Computed values

BEEF-vdW gives Sr2Cu2HfSe5 [C2/m] (remark: doubtful: the gap is so narrow that the bands may be crossed or inverted) a theoretical smallest valence-to-conduction band gap at the same k-point of 0.351 eV.
DFT-HSE06 predicts that sodium chromate [R-3, rhombohedral] (under biaxial strain of +1% in the (0001) plane, other dimensions fixed) has a theoretical smallest valence-to-conduction band gap at the same k-point of 4.419 eV.
DFT-HSE06 predicts that AlN8ScY6 [P2/m, monoclinic] has a theoretical smallest valence-to-conduction band gap at the same k-point of 1.184 eV.
r2SCAN+rVV10 gives wolframite-type magnesium tungstate [P2/c, monoclinic] (ε_biax = +1% in the (001) plane) a theoretical smallest valence-to-conduction band gap at the same k-point of 3.785 eV. In the lab, MgWO4 (P2/c) shows an optical gap of 4.17 eV (at an unstated temperature, by ultraviolet–visible spectroscopy, on a sample made by solid-state reaction).
rVV10 predicts that Br3C2N [Cmc21, orthorhombic] (at 3 GPa) has a theoretical smallest valence-to-conduction band gap at the same k-point of 1.986 eV.
DFT (LDA) gives H6NiPb [R-3m, rhombohedral] (ε_biax = -2.4% in the (10-10) plane) a theoretical smallest valence-to-conduction band gap at the same k-point of 2.154 eV.
DFT (LDA) predicts that BiCl6Cs [R-3m, rhombohedral] has a theoretical smallest valence-to-conduction band gap at the same k-point of 0.610 eV.
LC-ωPBE gives sodium hydrogen selenide [P4/nmm, tetragonal] a theoretical smallest valence-to-conduction band gap at the same k-point of 8.475 eV and a median optical transition energy of 12.69 eV.